crystal	space group	system	functional	remark	result	experiment
Ba$_{2}$SrHf$_{2}$TiO$_{9}$	Cmmm	-	MACE-MPA-0 (machine-learned potential)	-	formation energy from the elements -3.43 eV/atom	-
Pb$_{2}$SSe(110) slab	P4/mmm	9.0 Å slab	PBE	-	calculated energy band gap 0.65 eV	bulk PbS0.5Se0.5 (alloy, Fm-3m): band gap = 0.33 eV (300 K)
Ge$_{2}$SiC(11-20) slab	R3m	3.5 Å slab	PBE	doubtful: it includes the strain energy of another functional's geometry	surface formation energy 0.64 J m-2	-
ZrTaS4	-	neutral S-on-Ta antisite in a sheet, 36-atom cell	PBEsol	-	WF 5.38 eV	-
LaCu$_{2}$Si$_{2}$(100) slab	I4/mmm	8.2 Å slab	PBEsol	-	average DOS within approximately ±0.2 eV of the Fermi level 0.494 states/eV per atom	-
antiperovskite Mn$_{3}$GaC	-	-	PBE	-	lattice parameter a 3.816 Å; mass density 7.369 g cm⁻³; average nearest-neighbor distance 2.066 Å; average distance from Ga to its 12 nearest neighbors 2.698 Å	a = 3.884 Å (cubic antiperovskite)
CoNiSi$_{2}$(010) slab	Pmc2$_{1}$	11.5 Å slab	SevenNet-0 (machine-learned potential)	-	surface formation energy 2.73 J m-2	-
L10 NiCu	-	Mo-for-Cu substitution, on 1 of 16 sublattice sites	PBE	-	substitution energy -0.69 eV	-
WMoSe$_{2}$Te$_{2}$	Pm	-	GLLB-SC	doubtful	electron effective mass m* 0.56 m₀	-
InGaSe$_{2}$	P-3m1	two-dimensional (2D) nanosheet, 2-layer slab	PBE+D3(BJ)	-	energy of cleavage 0.32 J m-2	-
Pb3SnTe2S2	P4/mmm	-	PBE	-	mean atomic volume 31.1 Å³ per atom	-
AlB$_{2}$N$_{3}$	Cm	neutral Al on the B site, 36-atom supercell, referenced to the pure elements	rev-vdW-DF2	-	defect formation energy 1.08 eV	-
Ge$_{2}$Si$_{3}$(100) slab	C2/m	H-passivated thin film, t = 9.8 Å	PBEsol	-	surface formation energy with respect to the bulk and H$_{2}$ molecules 0.182 J m-2	-
cubic diamond (carbon)	-	(111)-oriented surface, H-passivated thin film, t = 22.6 Å	MACE-MPA-0+D3(BJ) (machine-learned potential)	-	surface formation energy with respect to the bulk and H$_{2}$ molecules -1.577 J m-2	-
Hf$_{2}$TiCN$_{2}$	P3m1	Cl-for-C substitution, on 1 of 4 sublattice sites	optB88-vdW	-	average DOS within approximately ±0.4 eV of the Fermi level 0.340 states/eV per atom	-
Nb3MoCN2	I4mm	-	r²SCAN	-	average DOS within approximately ±0.4 eV of the Fermi level 0.503 states/eV per atom	-
Cu$_{2}$InGaO$_{4}$(10-10) slab	P-3m1	13.6 Å slab	PBEsol	-	surface formation energy 0.58 J m-2	-
Ag$_{4}$BrCl$_{3}$	Pm-3m	-	PBE	-	G$_{VRH}$ 7.36 GPa; Hill Young's modulus E$_{H}$ 20.84 GPa; excess enthalpy over a mechanical mixture of Fm-3m AgBr and Fm-3m AgCl 3.434 meV atom⁻¹; Poisson's ratio from the Hill-averaged bulk and shear moduli 0.416; polycrystalline P-wave velocity 3.010 km s⁻¹; polycrystalline transverse sound velocity 1.143 km s⁻¹	-
ZrCuSiAs	P4/nmm	-	PBEsol	-	average DOS within approximately ±0.4 eV of the Fermi level 0.216 states/eV per atom	-
anhydrite (CaSO4)	Cmcm	(100) surface, 10.5 Å film	LDA	-	VBM depth below vacuum 7.71 eV	-
Zn$_{2}$SSe	P-4m2	neutral Zn on the S site, 32-atom simulation cell	PBEsol	doubtful	M$_{tot}$ per cell 1.998 μ_B	-
GaAlBAs$_{3}$(11-20) slab	P3m1	5.8 Å slab	PBE	-	electron affinity 4.18 eV	-
PZO (PbZrO$_{3}$)	Amm2	-	r²SCAN	-	mean atomic volume 14.7 Å³ per atom	volume = 14.36 Å³/atom (diffraction)
PbSnTe$_{2}$(010) slab	C2/m	9.2 Å slab	r2SCAN+rVV10	doubtful: it includes the strain energy of another functional's geometry	surface formation energy 0.38 J m-2	-
HfNiSi4	R-3m	(11-20) surface, 5.5 Å film	PET-OMAD-S (machine-learned potential)	-	surface formation energy 1.65 J m-2	-
Sr2ZnWO6	Fm-3m	-	r²SCAN	-	lattice parameter a 7.963 Å; mass density 6.845 g cm⁻³; average nearest-neighbor distance 2.112 Å; average distance from Sr to its 12 nearest neighbors 2.816 Å	a = 7.956 Å (diffraction)
Ru2GeSi	P4/mmm	(110) surface, 6.3 Å film	rVV10	doubtful: it includes the strain energy of another functional's geometry	surface formation energy 1.51 J m-2	-
ScInAl$_{2}$O$_{6}$	Imm2	-	vdW-DF	-	mean atomic volume 10.3 Å³ per atom	-
rock-salt nickel(II) oxide(110) slab	-	7.2 Å slab	rev-vdW-DF2	doubtful	WF 5.16 eV	NiO (NaCl type, Fm-3m): work function = 5.55 eV
GaAl$_{2}$P$_{3}$(11-20) slab	P3m1	3.9 Å slab	PBEsol	-	calculated energy band gap 2.03 eV	-
Ge2TeSe	R3m	-	PET-OMat-S (machine-learned potential)	without LO-TO splitting	highest optical phonon frequency at Γ 206 cm^-1	-
PtNiAl$_{2}$(100) slab	P2$_{1}$	14.2 Å slab	r2SCAN+rVV10	-	average DOS within approximately ±0.2 eV of the Fermi level 0.271 states/eV per atom	-